* H8P2ClF (F-43m): DFT (LDA) (remark: doubtful: it includes the strain energy of another functional's geometry) energy of formation -0.44 eV/atom
* In1 Sb1 (C2/m): r2SCAN+D3(BJ) (remark: doubtful: it includes the strain energy of another functional's geometry) energy of formation 0.13 eV/atom; vs experiment: In1 Sb1 (F-43m): formation enthalpy = -0.158 eV/atom
* N3 Nb2 V1 (I4/mmm): PET-OMat-S (machine-learned potential) energy of formation -0.93 eV/atom
* Ba2 O6 Ru1 Zn1 (Fm-3m): r2SCAN+D3(BJ)-ATM (remark: not the ground state) energy of formation -2.10 eV/atom
* Ge1 Ni6 Ti1 (P4/mmm): DFT-HSE06 energy of formation -0.34 eV/atom
* Cu7 Pt2 (P-31m): SevenNet-l3i5 (machine-learned potential) energy of formation -0.09 eV/atom
* Hf3 S8 Ti1 (R-3m): r2SCAN+D3(BJ) energy of formation -1.80 eV/atom
* Hf2 Ir4 Mg1 Zn1 (I4/mmm): DFT-HSE06 (remark: doubtful: it includes the strain energy of another functional's geometry) energy of formation -0.93 eV/atom
* Cd1 Mg1 Se4 Ti1 (I-4): DFT-PBEsol energy of formation -0.83 eV/atom
* Na2LiTiCl6 (P-3m1): DFT-PBEsol energy of formation -1.71 eV/atom
* Au1 Cd1 Mg2 Zn4 (Pm): rMS-RPBEl (remark: doubtful: it includes the strain energy of another functional's geometry) energy of formation -0.13 eV/atom
* YPdP (P-6m2): DFT (LDA) (remark: doubtful: it includes the strain energy of another functional's geometry) energy of formation -1.32 eV/atom
* Cu5 W1 (Amm2): DFT-r2SCAN energy of formation 0.26 eV/atom
* O2 Sn1 V1 (R-3m): DFT-PBEsol energy of formation -1.69 eV/atom
* Hf2NbTe6 (C2/m): HSE06+D3(BJ) energy of formation -0.77 eV/atom
* Cd6 Pb1 S3 Te4 (R3m): optB88-vdW (remark: doubtful: it includes the strain energy of another functional's geometry) energy of formation -0.47 eV/atom